Crystal & Space group & System & Method & Remark & Computed minimum direct band gap [eV] & experiment \\
\hline
wurtzite LiI & - & - & HSE06 & - & 5.151 & LiI (P63mc): optical gap = 6.12 eV (film, exciton spectrum) \\
ordered Hf0.5Zr0.5O2 & Pc, monoclinic & +2% biaxial strain in the (100) plane, other dimensions held & HSE06@PBE & - & 5.810 & - \\
ordered AlAs0.5Sb0.5 & P3m1, trigonal & +1.5% uniaxial strain along [1-100] & PBE & doubtful: the gap is so narrow that the bands may be crossed or inverted & 0.131 & - \\
tetragonal GeO2 & - & +2% biaxial strain in the (100) plane, other dimensions held & HSE06@PBE & - & 2.356 & unstrained GeO2 (rutile, P42/mnm): band gap = 4.68 eV (10 K, optical absorption) \\